DFT-r2SCAN gives a sheet of NbWSe4 (remark: doubtful: it includes the strain energy of another functional's geometry) an enthalpy of formation of -0.8 eV/atom.

DFT-PBE gives ordered InP0.25As0.75 [No. 35] (+1.2% isotropic strain within the (100) plane) a lowest optical-branch frequency at the BZ center (negative for an imaginary mode) of 49.97 cm⁻¹.

DFT-r2SCAN predicts that double perovskite Ba2CaIrO6 (remark: not the ground state) has a magnetic moment per atom of 0.0 μB/atom.

AM05 predicts that Zr4C3N [R-3m] (+1.6% biaxial strain in the (10-10) plane) has a computed bandgap of 0.0 eV.

rVV10 gives B2NSb [No. 187] (with the lattice vectors of B2NAs) (remark: doubtful) a single-crystal elastic constant C11 of 202.9 GPa, a single-crystal elastic constant C12 of 746.8 GPa, a single-crystal elastic constant C13 of 29.12 GPa, a single-crystal elastic constant C33 of 32.24 GPa and a single-crystal elastic constant C44 of -20.37 GPa.

DFT-PBE gives rock salt AlN a crystallographic density D_x of 4.022 g/cm^3, a mean nearest-neighbor separation of 2.038 angstrom, a lattice parameter a of 4.076 angstrom and an avg. NN distance at the Al site (6 neighbors) of 2.038 angstrom. When it is measured, a = 4.045 Å (powder). When AlN (P63mc) is measured, the density is 3.255 g/cm³ (ceramic, 98-99.8% purity).

DFT-PBE gives MoNbTe4 [No. 187] (remark: doubtful: it includes the strain energy of another functional's geometry) an enthalpy of formation of -0.4 eV/atom.

MACE-MPA-0 (machine-learned potential) predicts that Au4In7Sn [No. 215] has a K_0 of 54 GPa.

DFT-PBEsol predicts that Mg3SbH3 [No. 221] has a harmonic mean of the directional hole effective masses of 0.564 m₀, a Hill-averaged shear modulus G_H of 25.44 GPa, an isotropic Young's modulus in the Voigt–Reuss–Hill (VRH) scheme of 62.92 GPa, a single-crystal elastic constant C11 of 88.86 GPa and a single-crystal elastic constant C12 of 15.27 GPa.

PET-OMat-S (machine-learned potential) predicts that PbGe9 [No. 44] has an enthalpy of formation of 0.1 eV/atom.

DFT-PBEsol predicts that ordered Ga0.5Al0.5P [No. 156] has a crystallographic density D_x of 3.246 g/cm^3, a mean nearest-neighbor separation of 2.359 angstrom, a lattice parameter a of 3.847 angstrom, a lattice parameter c of 12.66 angstrom and an avg. NN distance at the P site (4 neighbors) of 2.362 angstrom.

DFT-r2SCAN gives ordered Hf1.5Ti0.5NbN3 [No. 12] (uniaxial strain ∥ [001]: -3%) an electronic density of states near the Fermi level (within about 0.4 eV) of 0.340 states/eV per atom, a ΔE vs. the undeformed cell of 12.59 meV atom⁻¹ and a uniaxial stress (tension positive) of -12.18 GPa.